Simulation summary

Within DFT-HSE06, Al4PAs3 (space group Pm) is found to have a calculated electronic band gap of 2.4 eV. Within MACE-MPA-0 (machine-learned potential), monoclinic Cd2VO4 (space group C2/m, No. 12) is found to have a Hill shear modulus of 33.42 GPa, a Young's modulus (Voigt–Reuss–Hill average) of 90.93 GPa, a Γ-point frequency of the computational cell's topmost phonon branch of 683.1 cm^-1, a ν (Hill average) of 0.360, a longitudinal wave speed c_L in a polycrystal of 5.157 km/s and a speed of sound (shear waves, polycrystal) of 2.411 km/s. Within vdW-DF-cx, tetragonal PtRhB2 (space group I-4m2, No. 119) (4.5 GPa) is found to have a volume per atom of 13 Å³ per atom. Within DFT-r2SCAN, zinc-blende BP (space group F-43m) (+3% shear strain between [001] and [110]) is found to have a mean nearest-neighbour distance of 1.944 angstrom, a min. P–1NN distance of 1.944 angstrom and a longest P–neighbour distance in the first coordination sphere of 1.982 angstrom. cubic Cs3NaAu4 (space group Pm-3m, No. 221) was studied in PET-MAD-S 1.6 (machine-learned potential), where its volume per atom equals 42 Å³ per atom. EuGe2-type barium silicide (-0.8% strain applied along the [11-20] axis) was studied in DFT-r2SCAN, where its electron-phonon coupling constant λ equals 0.345 and its electron mean free path at 300 K equals 9.209 nm. Within DFT-HSE06, CrAl4 (space group Im-3m) (remark: doubtful: the gap is so narrow that the bands may be inverted) is found to have a hole effective mass m_h* harmonically averaged over directions of 0.420 m₀. Co4Al4SiGe3 (space group I4mm) was studied in DFT-PBEsol, where its B_0 equals 139 GPa. Within DFT (LDA), rhombohedral Sn4S7Te (space group R3m, No. 160) (remark: without LO-TO splitting) is found to have a highest phonon wavenumber at q = 0 (without LO–TO splitting) of 307 cm^-1. Within DFT-r2SCAN, tetragonal Mn3FeNi2 (space group P4/mmm, No. 123) ((110) in-plane biaxial strain of -1.5%) is found to have a DOS within ~0.2 eV of E_F of 0.479 states/eV per atom, a spin polarisation near the Fermi level of -48.10 %, a largest on-site spin moment of 3.705 Bohr magnetons, a strain energy of 30.71 meV/atom and an average in-plane normal stress (+ tensile, − compressive) of -10.68 GPa. orthorhombic TiAg (space group Pmma, No. 51) was studied in DFT (LDA) (remark: doubtful: it includes the strain energy of another functional's geometry), where its enthalpy of formation equals 0.1 eV atom⁻¹. In experiments on TiAg (P4/nmm), the formation enthalpy is -3.199 kJ/mol (powder, direct synthesis calorimetry). monoclinic CaBiS2Br (space group C2/m, No. 12) ((010) in-plane biaxial strain of +3%) was studied in DFT-PBEsol, where its lowest optical-branch frequency at the BZ center (negative for an imaginary mode) equals 30.19 cm^-1, its one-third of the trace of the high-frequency dielectric tensor equals 6.142 and its orientationally averaged refractive index in the long-wavelength limit equals 2.478. Within DFT-PBEsol, tetragonal MnNi5P (space group P4/mmm, No. 123) is found to have a B_0 of 209 GPa. Within DFT-PBEsol, Pd2AgSn2 (space group P-3m1) is found to have a product of resistivity and electron mean free path along the c direction of 16.51 10⁻¹⁶ Ω m². orthorhombic BeCd2O3 (space group Imm2, No. 44) (-2.4% (001) biaxial strain, out-of-plane dimension fixed) was studied in DFT-PBEsol, where its strain energy equals 12.19 meV/atom and its average in-plane normal stress (+ tensile, − compressive) equals -7.013 GPa. rock-salt HfN (space group Fm-3m) (+3.6% shear strain between [001] and [110]) was studied in DFT-r2SCAN (remark: without LO-TO splitting), where its highest phonon wavenumber at q = 0 (without LO–TO splitting) equals 495 cm^-1.